Simulation summary

1. monoclinic CNRb (Cc), under 0.5 GPa pressure: PBEsol lattice constant a 7.684 Å, lattice constant b 4.624 Å, lattice constant c 8.942 Å, density 2.474 g/cm³, mean distance to the nearest neighbour 1.768 Å, mean distance from the Rb site to its 8 nearest neighbours 3.139 Å [observed: CNRb (Cc): a = 7.8, b = 4.876, c = 9.527 Å (4 K, neutron powder diffraction, on the paper's own axes); CNRb (cubic, Fm-3m) at ambient pressure: density = 2.32 g/cm³]